Crystal; Space group; Theory; Calculated smallest direct gap [eV]; observed
Li3TaO4; C2/m; WC; 2.552; Li3TaO4 (alloy, Fm-3m): smallest direct gap = 4.95 eV (diffuse reflectance)